Simulation summary

Ta₂MoGa in #123, (110)-oriented surface, slab thickness = 4.7 Å by HSE06 hybrid DFT (remark: doubtful: it includes the strain energy of another functional's geometry) -> specific surface energy 2.16 J/m^2
HfCoSi in #62, cadmium substitutional on hafnium (Cd_Hf), 1-in-8 replacement by vdW-DF-C09 -> D(E) averaged from about 0.4 eV below to about 0.4 eV above E_F 0.686 states/eV per atom
Cu₂SiSeTe₂ in #36, (100)-oriented surface, slab thickness = 12.2 Å by HSE06 hybrid DFT -> computed minimum direct energy gap 1.592 eV
Mg₂CeNi₉ in #166 by r2SCAN meta-GGA -> D(E) averaged from about 0.4 eV below to about 0.4 eV above E_F 0.964 states/eV per atom, spin polarisation in the vicinity of the Fermi level -43.66 %, max. atomic spin moment m_s 0.414 μ_B
AgAuPdSn in P3m1, (11-20) surface, 4.6 Å film by DFT (PBEsol) -> computed band gap 0.00 eV
RaB₂SnO₆ in #148, sulfur substitutional on oxygen (S_O), 1-in-18 replacement by HSE06 hybrid DFT -> computed widest band gap in the vicinity of the Fermi level 4.569 eV, computed occupied-unoccupied gap 4.569 eV
KO₂Cl in #63, phosphorus substitutional on oxygen (P_O), 6.25% P-doped by GW (G0W0@r²SCAN) (remark: doubtful) -> computed widest band gap in the vicinity of the Fermi level 3.069 eV
V3SiC in Cmcm by r2SCAN meta-GGA -> mean atomic volume 11.5 Å³ per atom
Ta14AuS2 in R-3, Te substituting for S, 1 in 4 by DFT (PBEsol) -> energy of substitution 3.45 eV
Pb₃CdTe₄ in #65, silver substitutional on lead (Ag_Pb) (site 2 of 2), 1-in-12 replacement by optB88-vdW -> computed occupied-unoccupied gap 0.000 eV
MgAgSn in #139 by OFR2 (remark: doubtful) -> D(E) averaged from about 0.2 eV below to about 0.2 eV above E_F 0.384 states/eV per atom
YNi₄Cu₈ in #12 by DFT-LDA -> D(E) averaged from about 0.4 eV below to about 0.4 eV above E_F 0.611 states/eV per atom
AuCu₆Sn₅ in #187, neutral antisite gold on the tin sublattice (Au_Sn) (site 3 of 3), 36-atom supercell by HSE06 hybrid DFT -> D(E) averaged from about 0.4 eV below to about 0.4 eV above E_F 0.305 states/eV per atom
ordered SrSi₀.₅Ge₀.₅S₃ in #225 by HSE06 hybrid DFT (remark: doubtful: the cell and its end members may not have kept one structure) -> ΔH_mix relative to SrSiS₃ (Pm3̄m) and SrGeS₃ (Pm3̄m) -9.295 meV atom⁻¹
InGa2BAs4 in Cm, (010) surface, 3.9 Å film by DFT-LDA -> electron affinity (EA) 3.99 eV
CuTi₄InSe₈ in #119, neutral selenium vacancy defect (Vac_Se) (next to 1 In and 3 Ti), 28-atom supercell by BLYP -> D(E) averaged from about 0.4 eV below to about 0.4 eV above E_F 0.557 states/eV per atom, spin polarisation in the vicinity of the Fermi level 54.46 %, total magnetic moment per cell 7.194 μ_B, max. atomic spin moment m_s 0.887 μ_B
TlMnAsI₆ in #149, (112̄0)-oriented surface, slab thickness = 7.3 Å by DFT (PBEsol) -> specific surface energy 0.06 J/m^2
ordered W₀.₅Mo₀.₅Se₂ in #160, neutral antisite tungsten on the molybdenum sublattice (W_Mo), 24-atom supercell by TASK -> computed widest band gap in the vicinity of the Fermi level 1.198 eV, computed occupied-unoccupied gap 1.198 eV [experiment: W0.5Mo0.5Se2 (monolayer, P63/mmc): optical gap = 1.57 eV (monolayer, 300 K, photoluminescence)]
OsTlO3 in R-3, (11-20) surface, 10.7 Å film by HSE12s+SOC -> ionization potential 4.62 eV
HfZrVTe6 in Cm by r²SCAN+D3(BJ) -> net spin moment 0.19 μB/atom
Ba₃In₂O₅Se in #123, phosphorus substitutional on selenium (P_Se), 1-in-4 replacement by r2SCAN meta-GGA -> energy of substitution 3.21 eV
Ca₂AgSi₃ in #69, tin substitutional on silicon (Sn_Si) (site 2 of 2), 1-in-12 replacement by r2SCAN meta-GGA -> energy of substitution 0.49 eV
Li2La4AgAuO4Se4 in I-42m by r2SCAN meta-GGA -> reciprocal of the direction-averaged inverse hole effective mass 0.578 mₑ, ΔH_mix relative to LiLa₂AgO₂Se₂ (P4̄m2) and LiLa₂AuO₂Se₂ (P4̄m2) -0.251 meV atom⁻¹
L12 NbRu₃, chromium substitutional on niobium (Cr_Nb), 1-in-8 replacement by r2SCAN meta-GGA -> lattice parameter along the a axis 3.857 Å, avg. dopant–NN distance (12 neighbors) 2.648 Å, relative variation of the volume per atom -1.113 %
Mn₃B₄ in #71 by N12 -> D(E) averaged from about 0.2 eV below to about 0.2 eV above E_F 0.631 states/eV per atom, spin polarisation in the vicinity of the Fermi level 17.13 %, max. atomic spin moment m_s 1.883 μ_B [experiment: ordered moment = 2.92 μB (powder, for Mn, Mn at 2(c) site, neutron diffraction)]
ordered Sr₂Ir₂GaSi₀.₅Ge₀.₅ in #107 by SCAN -> D(E) averaged from about 0.4 eV below to about 0.4 eV above E_F 0.449 states/eV per atom
Pt5PbP in P4/mmm by HSEsol -> computed band gap 0.00 eV
Hf2Ta2S3Se5 in Pm, sheet, 1 layer by r²SCAN+D3(BJ) -> D(E) averaged from about 0.2 eV below to about 0.2 eV above E_F 0.367 states/eV per atom
Cs₃Te₂Se₂ in #2 by OFR2 (remark: doubtful: it includes the strain energy of another functional's geometry) -> enthalpy of formation -0.86 eV/atom
TaFeGe in #189 by r2SCAN meta-GGA (remark: doubtful: the cells may be in different spin or electronic states, so their differences needn't come from the stated change) -> D(E) averaged from about 0.4 eV below to about 0.4 eV above E_F 0.686 states/eV per atom
austenite (Fe) by HISS -> D(E) averaged from about 0.4 eV below to about 0.4 eV above E_F 0.518 states/eV per atom, spin polarisation in the vicinity of the Fermi level -60.80 %, max. atomic spin moment m_s 3.251 μ_B [experiment: ordered moment = 0.7 μB (γ (fcc), for Fe, approximate, metastable γ-Fe at low temperature)]
TaTiMo₂Al₁₂ in #69, gallium substitutional on aluminum (Ga_Al) (next to 8 Al and 4 Mo), 1-in-24 replacement by r2SCAN meta-GGA -> lattice parameter along the a axis 7.596 Å, cell parameter along the b axis 7.607 Å, c-axis lattice parameter 16.82 Å, avg. dopant–NN distance (12 neighbors) 2.787 Å, relative variation of the volume per atom 0.035 %